1. ZrTi2HfO8 in P422, tetragonal: DFT (r2SCAN) theoretical band gap 3.4 eV
2. (110) chalcopyrite SnZnP2 surface, slab thickness = 6.0 Å: DFT-PBEsol (remark: doubtful: the gap is so narrow that the bands may be crossed or inverted) theoretical band gap 0.1 eV [expt.: bulk SnZnP2 (chalcopyrite, I-42d): band gap = 1.45 eV]
3. CrBr3 in R-3, rhombohedral, two-dimensional structure, 2 monolayers: hybrid DFT (HSE06) theoretical band gap 2.9 eV [expt.: bulk CrBr3 (R-3): optical gap = 1.68 eV (4.2 K, optical absorption)]
4. (11-20) AlIn4P3As2 surface in R3m, rhombohedral, slab thickness = 8.4 Å: hybrid DFT (HSE06) theoretical band gap 1.9 eV
5. (100) Ga2InAs3 surface in Imm2, orthorhombic, slab thickness = 8.1 Å: DFT (LDA) theoretical band gap 0.9 eV
6. SiSn in P63mc: r2SCAN+D3(BJ) theoretical band gap 0.5 eV
7. WS2 in P6_3/mmc, hexagonal, two-dimensional structure, 3 monolayers: hybrid DFT (HSE06) theoretical band gap 1.7 eV [expt.: WS2 (2H monolayer, P63/mmc): optical gap = 2.02 eV (monolayer, 300 K, photoluminescence)]
8. (010) monoclinic NaOH surface in P2_1/m, monoclinic, slab thickness = 6.7 Å: r2SCAN+D4 theoretical band gap 3.3 eV
9. (11-20) α-GaLiO2 surface, slab thickness = 4.4 Å: WC theoretical band gap 2.1 eV [expt.: bulk GaLiO2 (Pna21): band gap = 5.2 eV]
10. (100) Al4CuRu surface in I422, tetragonal, slab thickness = 12.0 Å: DFT-PBEsol theoretical band gap 0.0 eV
11. Hf2ZrSSe5 in Cm: r2SCAN+rVV10 theoretical band gap 0.8 eV
12. ordered K2Se2.5S0.5 in Cm, monoclinic: HSE06+D3(BJ) theoretical band gap 1.6 eV
13. InGaSSe in R3m, sheet, 3 layers: PBE0@PBE theoretical band gap 2.2 eV
14. (0001) Y2O3 surface in R-3c, rhombohedral, slab thickness = 10.1 Å: HSE06@PBE theoretical band gap 3.8 eV [expt.: bulk Y2O3 (Ia-3): band gap = 5.6 eV (approximate value)]
15. ZrSn2S6 in C2/m, sheet, 2 layers: HSE06@PBE theoretical band gap 1.8 eV
16. Sr3CaCd4Br16, sheet: hybrid DFT (HSE06) theoretical band gap 4.4 eV
17. NiTiSi2 in Pmmn, orthorhombic: DFT (LDA) theoretical band gap 0.0 eV
18. Sc2CSe in R3m, (11-20) surface, 7.6 Å film: PBE0 theoretical band gap 2.4 eV
19. Ag2O, (111) film, about 8 Å thick, with Se for the outermost O: HSE06@PBE theoretical band gap 2.0 eV
20. CdZn4SSe4 in Imm2, (100) surface, 6.1 Å film: HSE06@PBE theoretical band gap 2.7 eV
21. (100) CuLaOS surface in P4/nmm, tetragonal, slab thickness = 6.0 Å: PBE+D3(BJ) theoretical band gap 1.0 eV [expt.: bulk CuLaOS (P4/nmm): band gap = 3.1 eV]
22. (100) WGeSi surface in I4mm, tetragonal, slab thickness = 8.1 Å: DFT (LDA) theoretical band gap 0.0 eV
23. Sn2SiGeO8 in P1, triclinic: HSE06@PBE theoretical band gap 4.3 eV
24. brizziite (NaSbO3), (11-20) slab, slab thickness = 10.7 Å: DFT (LDA) theoretical band gap 2.0 eV [expt.: bulk NaSbO3 (ilmenite, R-3): band gap = 3.6 eV]